| Formula | Symmetry | System | Theory | Remark | Result | measured |
|---|---|---|---|---|---|---|
| SnSi3C2Ge2 | P3m1, trigonal | neutral Sn-site vacancy (site 2 of 2), 48-atom host supercell | GFN1-xTB (tight binding) | - | N(E) within ~0.4 eV of E_F 0.161 states/eV per atom | - |
| BaPtIn3 (1 0 0) | I4mm, tetragonal | 7.1 Å thick film | PBEsol | - | vacuum work function 3.63 eV | - |
| KNOF2 | Pnma | - | SevenNet-0 (machine-learned potential) | doubtful: it relaxed to a cell whose proportions differ from the given one's by over 8% | atomic volume 17.6 A^3/atom | - |
| CoNi5S8 | F-43m, cubic | Se replacing S (next to 4 Ni), doped with 6.25% selenium | r²SCAN | - | cell length a 9.392 angstrom; mean distance between the dopant and its 4 nearest neighbours 2.334 angstrom; ΔV_atom/V_atom 1.090 % | - |
| CoNi5 (0 0 1) | P2/m, monoclinic | 6.0 Å thick film | vdW-DF-cx | - | calculated VBM–CBM gap 0.00 eV | - |
| Ni2AuAgSn4 | C2/m, monoclinic | - | MACE-MPA-0 (machine-learned potential) | - | bulk modulus B 78 GPa | - |
| CdSr3CaO5 | Cm, monoclinic | - | SevenNet-l3i5 (machine-learned potential) | - | transverse wave speed c_T in a polycrystalline solid 3.010 km/s; Debye temperature derived from elastic moduli 394.7 K | - |
| BaAu12 | C2/m, monoclinic | neutral Au-site vacancy (site 4 of 6), 26-atom host supercell | r²SCAN | - | N(E) within ~0.4 eV of E_F 0.231 states/eV per atom | - |
| Hf5ZrC6 | P-3m1, trigonal | neutral C-site vacancy (site 1 of 3), 36-atom host supercell | rMS-RPBEl | - | N(E) within ~0.4 eV of E_F 0.146 states/eV per atom | - |
| wurtzite GaP | - | Pd replacing Ga, substitution level 1/18 | HSE06 | - | calculated maximum gap around the Fermi energy 1.403 eV; calculated HOMO-LUMO energy gap ΔE_HL 0.000 eV | GaP (wurtzite, P63mc): band gap = 2.13 eV (nanostructure, 4 K) |
| Pd3C | R-3c, rhombohedral | - | r²SCAN | - | formation energy from the elements 0.14 eV atom⁻¹ | - |
| Zr2Co2Au | P4/mbm | (100) surface, 6.9 Å film | HSE03 | - | N(E) within ~0.2 eV of E_F 0.692 states/eV per atom | - |
| TiCoGa2 | Cmcm | - | r²SCAN | - | N(E) within ~0.2 eV of E_F 0.512 states/eV per atom | - |
| MgSnAt4 | C2/m | - | rVV10 | without LO-TO splitting | maximum zone-center phonon frequency (no LO-TO splitting) 185 1/cm | - |
| La4Zn4Al3In | Pm, monoclinic | - | PBEsol | - | atomic volume 22.8 A^3/atom | - |
| MgLaNi2P2 | P-3m1 | Li substituting for Mg, 1 in 4 | r2SCAN+SOC | - | ΔE_sub -0.19 eV | - |
| Co2Pt | I4/mmm | (110) surface, 3.7 Å film | PBEsol+SOC | - | vacuum work function 5.15 eV | - |
| TiGa2F8 | C2/m, monoclinic | Pb replacing Ga, substitution level 1/6 | PBEsol | - | ΔE_sub 1.59 eV | - |
| V5RuFe4 | P4/mmm | - | r²SCAN | doubtful | single-crystal elastic constant C13 67.49 GPa; single-crystal elastic constant C33 244.1 GPa; single-crystal elastic constant C44 99.45 GPa; maximum local spin moment 2.417 μ_B; VRH Poisson's ratio 0.202; isotropic aggregate V_P 5.890 km/s | - |
| MnFePdNi (11-20) | P3m1, trigonal | 6.4 Å thick film | HSE06 | doubtful | vacuum work function 4.04 eV | - |
| A15 Cr3Pt | Pm-3n | Sn substituting for Pt, 1 in 8 | vdW-DF2 | doubtful: it includes the strain energy of another functional's geometry | ΔE_sub 1.39 eV | - |
| Fe4OF7 | Imm2, orthorhombic | Ru replacing Fe (site 1 of 3), substitution level 1/12 | r2SCANh | doubtful | calculated maximum gap around the Fermi energy 0.833 eV; calculated HOMO-LUMO energy gap ΔE_HL 0.000 eV | - |
| 1T-PtS2 | - | - | rev-vdW-DF2 | doubtful: the k-mesh, or the interpolation on it, may be too coarse | cell parameter along the c axis 5.007 angstrom | a = 3.543, c = 5.039 Å (diffraction) |
| HfV6Ge6 | P6/mmm, hexagonal | W replacing vanadium, substitution level 1/18 | rVV10 | doubtful: it includes the strain energy of another functional's geometry | ΔE_sub 1.01 eV | - |